Simulation summary

Task: estimate the r2SCAN+U result for LiFeP2O7 (#2).
Answer: atomic volume 11.2 Å^3/atom
Experiment gives LiFeP2O7 (P21) a volume of 11.60 Å³/atom (diffraction).

Q: What does r2SCAN give for Ca3ScAlSb4 (#1)?
A: The atomic volume is 29.4 Å^3/atom.

Q: What does r2SCAN give for Ba2PF (#29)?
A: The atomic volume is 29.7 Å^3/atom.

Task: estimate the r2SCAN+rVV10 result for Ge3Se4 (#12).
Answer: atomic volume 26.7 Å^3/atom

Task: estimate the r2SCAN result for EuNi3N3 (#25).
Answer: atomic volume 15.7 Å^3/atom

Task: estimate the r2SCAN result for SbSe3 (P-1).
Answer: atomic volume 30.6 Å^3/atom

Q: What does r2SCAN give for Mg2ZrO4 (#15)?
A: The atomic volume is 10.9 Å^3/atom.

Task: estimate the r2SCAN+rVV10 result for ordered Mg0.5Zn0.5Sb (#131).
Answer: atomic volume 32.1 Å^3/atom

Q: What does PBEsol give for TiMn2 (P63/mmc)?
A: The atomic volume is 12.2 Å^3/atom.
Experimentally, it has a volume of 13.27 Å³/atom (diffraction).

Task: estimate the r2SCAN result for Fe2Co3Sb (#164).
Answer: atomic volume 12.8 Å^3/atom

Task: estimate the r2SCAN result for SrAg2SnO4 (#139).
Answer: atomic volume 14.3 Å^3/atom

Q: What does r2SCAN give for ZnAl2B2ON4 (P21)?
A: The atomic volume is 10.8 Å^3/atom.

Task: estimate the r2SCAN+U result for NaMn2FeO4 (#31).
Answer: atomic volume 13.3 Å^3/atom

Q: What does r2SCAN+U give for Li6MnV2O6 (P-3m1)?
A: The atomic volume is 8.9 Å^3/atom.

Task: estimate the r2SCAN+rVV10 result for K2Si2O5·3H2O (#155).
Answer: atomic volume 11.1 Å^3/atom

Q: What does r2SCAN give for Mg4Ni2GeO8 (#139)?
A: The atomic volume is 9.7 Å^3/atom.

Q: What does r2SCAN give for Na3Os5Pb2 (#14)?
A: The atomic volume is 22.3 Å^3/atom.

Q: What does r2SCAN give for Ba2YMoO6 (#225)?
A: The atomic volume is 14.8 Å^3/atom.

Task: estimate the r2SCAN result for InZr3N5 (#194).
Answer: atomic volume 12.4 Å^3/atom

Q: What does r2SCAN give for CoSnSi2 (P21/c)?
A: The atomic volume is 16.6 Å^3/atom.

Q: What does r2SCAN give for Ti2CoB6 (#51)?
A: The atomic volume is 8.2 Å^3/atom.

Task: estimate the r2SCAN result for Ta4WFe (#123).
Answer: atomic volume 16.5 Å^3/atom

Q: What does r2SCAN give for AlHf3N5 (#63)?
A: The atomic volume is 11.1 Å^3/atom.

Q: What does r2SCAN give for Sc2ZrRu (#123)?
A: The atomic volume is 20.1 Å^3/atom.